First-principles data

We ran rigid-ion Morse (force field) on BaSrTi2O6 in P4/mmm and found that its volume is 12 Å³/atom. We ran DFT-PBEsol on FePb$_2$TaO$_6$ (iron lead tantalum oxide) in Fm$\bar{3}$m, No. 225 and found that its volume is 13 Å³/atom. We ran PET-OMat-S (machine-learned potential) on ordered Hf$_{0.5}$Ti$_{0.5}$Si$_2$ in Amm2, No. 38 and found that its volume is 15 Å³/atom. We ran GFN1-xTB (tight binding) on ordered Si$_{0.5}$Ge$_{0.5}$ in R$\bar{3}$m, No. 166 and found that its volume is 23 Å³/atom. We ran DFT-PBEsol on cubic AlNaCs2Cl6 in Fm-3m, no. 225 ((001) biaxial strain, ε = -2%) and found that its volume is 26 Å³/atom. When ordered Hf$_{0.25}$Zr$_{0.75}$Se$_2$ in P$\bar{4}$m2, No. 115 is calculated with PW91, the volume is 24 Å³/atom. When germanium-III is calculated with DFT (LDA), the volume is 20 Å³/atom. As measured, Ge (P43212) has a volume of 20.45 Å³/atom (diffraction). We ran DFT-PBE on Ba$_3$AsPO$_8$ in R3m, No. 160 (uniaxial strain ∥ [0001]: +1.5%) and found that its volume is 16 Å³/atom. We ran optB88-vdW on ordered In$_{0.5}$Al$_{0.5}$N in P3m1, No. 156 and found that its volume is 13 Å³/atom. We ran PET-OMat-S (machine-learned potential) on ordered Sn$_{0.25}$Si$_{0.25}$Ge$_{0.5}$ in Pmm2, No. 25 and found that its volume is 21 Å³/atom. When ordered Sn$_{0.5}$Si$_{0.5}$Se$_2$ in I$\bar{4}$, No. 82 is calculated with DFT (r2SCAN), the volume is 30 Å³/atom. We ran SevenNet-l3i5+D3(BJ) (machine-learned potential) on Sr$_2$HfSnO$_6$ (strontium hafnium tin oxide) in P4/mcc, No. 124 and found that its volume is 14 Å³/atom. When ScIn$_2$GaO$_6$ (scandium indium gallium oxide) in R3, No. 146 ((10$\bar{1}$0) plane strained biaxially by -3%) is calculated with SevenNet-l3i5 (machine-learned potential), the volume is 12 Å³/atom. When Ba$_3$Zr$_2$SnO$_9$ (barium zirconium tin oxide) in P4/mmm, No. 123 (3 GPa) is calculated with SCAN, the volume is 14 Å³/atom. We ran PET-MAD-S 1.6 (machine-learned potential) on TiNbAlC in P-6m2 and found that its volume is 14 Å³/atom. When Sc2CO in R-3m is calculated with MACE-MPA-0 (machine-learned potential), the volume is 12 Å³/atom. When LuNi$_2$Si$_2$ (lutetium nickel silicide) in I4/mmm, No. 139 is calculated with DFT (r2SCAN), the volume is 14 Å³/atom. When ZrTiSe4 in I-4m2 (+1.5% biaxial strain in the (001) plane) is calculated with PET-OMat-S (machine-learned potential), the volume is 26 Å³/atom. As measured, unstrained ZrTiSe4 (P2/m) has a volume of 23.13 Å³/atom (diffraction). We ran PBE+D3(BJ) on W2ZrS6 in P3m1 and found that its volume is 18 Å³/atom. We ran PET-MAD-S 1.6 (machine-learned potential) on ordered Sn$_{0.25}$Ge$_{0.75}$ in R3m, No. 160 ((11$\bar{2}$0) plane strained biaxially by -1%) and found that its volume is 26 Å³/atom. When intermetallic TaNbHf$_3$Mn in R3m, No. 160 is calculated with MACE-MPA-0 (machine-learned potential), the volume is 19 Å³/atom. When Fe$_2$InO$_4$ (iron indium oxide) in R$\bar{3}$m, No. 166 (treated as non-magnetic) is calculated with rSCAN, the volume is 11 Å³/atom. When Hf$_4$CN$_3$ in Cmmm, No. 65 is calculated with SevenNet-0 (machine-learned potential), the volume is 12 Å³/atom. When Ca2TiSiO6 in P4/mmm is calculated with DFT-PBEsol, the volume is 10 Å³/atom. Measurements on Ca2TiSiO6 (Fm-3m) find a volume of 10.17 Å³/atom (diffraction). We ran MACE-MPA-0 (machine-learned potential) on ordered Mg$_{0.5}$Zn$_{0.5}$O in Pmn2$_1$, No. 31 and found that its volume is 12 Å³/atom. We ran DFT-PBE on ordered InAs$_{0.75}$Sb$_{0.25}$ in Amm2, No. 38 and found that its volume is 31 Å³/atom. We ran DFT-PBE on Ag3Bi2SbSe6 in P-3m1 and found that its volume is 25 Å³/atom. When Sr$_3$Nb$_2$S$_7$ (strontium niobium sulfide) in C2/m, No. 12 (1 GPa) is calculated with DFT (r2SCAN), the volume is 23 Å³/atom. When intermetallic PdAu in R$\bar{3}$m, No. 166 (uniaxial strain ∥ [1$\bar{1}$00]: +1.2%) is calculated with rev-vdW-DF2, the volume is 16 Å³/atom. When stishovite (silicon(IV) oxide) in P4$_2$/mnm, No. 136 is calculated with LDA+U, the volume is 8 Å³/atom. In the lab, it shows a volume of 7.77 Å³/atom (diffraction). We ran DFT-PBE on ordered Hg$_{0.5}$Zn$_{0.5}$S$_{0.875}$Se$_{0.125}$ in P3m1, No. 156 and found that its volume is 24 Å³/atom. When intermetallic Mn$_3$Fe$_5$ in Cmm2, No. 35 (3 GPa) is calculated with PET-OMat-S (machine-learned potential), the volume is 11 Å³/atom.